Computed values

At the DFT (r2SCAN) level, InCuSi2O6 [R3, no. 146] shows an atomic volume of 10 A^3/atom. At the hybrid DFT (HSE06) level, TlAg2RbSe2 [Pmma, no. 51] shows an atomic volume of 29 A^3/atom. At the DFT (PBEsol) level, V3Mn2ReCo3Pt3 [P-1] (+0.75% biaxial strain in the (100) plane) (remark: doubtful) shows an atomic volume of 13 A^3/atom. According to PET-OMAD-S (machine-learned potential), Ca3MoO6 [C2/m] has an atomic volume of 13 A^3/atom. According to DFT (r2SCAN), GaIn2S [Cmcm, no. 63] has an atomic volume of 22 A^3/atom. At the DFT (PBEsol) level, Cu2CdSiSe2Te2 [C2] shows an atomic volume of 25 A^3/atom. At the DFT (r2SCAN) level, Co3Ir [Imm2, no. 44] shows an atomic volume of 12 A^3/atom. According to rev-vdW-DF2, GaAgCl4 [P-1, no. 2] has an atomic volume of 27 A^3/atom. In experiments on unstrained NbB (Cmcm), the volume is 11.39 Å³/atom (diffraction). At the DFT (r2SCAN) level, CrB-type NbB [Cmcm] (+1.5% biaxial strain in the (001) plane) shows an atomic volume of 12 A^3/atom. According to MACE-MPA-0 (machine-learned potential), InCs2H5 [P4/mmm, no. 123] (ε_[110] = +2%, uniaxial) has an atomic volume of 23 A^3/atom. At the DFT (r2SCAN) level, ZrBaP2 [P4/nmm, no. 129] shows an atomic volume of 29 A^3/atom. According to Stillinger-Weber (force field), Zn3SSeTe [Imm2, no. 44] (ε_[010] = -3%, uniaxial) has an atomic volume of 24 A^3/atom. At the DFT (PBEsol) level, AlIn3N2P2 [Cm, no. 8] shows an atomic volume of 19 A^3/atom. According to DFT (PBEsol), HfBa2GeO6 [P4/mmm, no. 123] (ε_[100] = -2%, uniaxial) has an atomic volume of 13 A^3/atom. According to MS2, Ta3ZrC4 [Pm-3m, no. 221] has an atomic volume of 11 A^3/atom. At the DFT (r2SCAN) level, CuGeBi2 [I-42d] shows an atomic volume of 30 A^3/atom.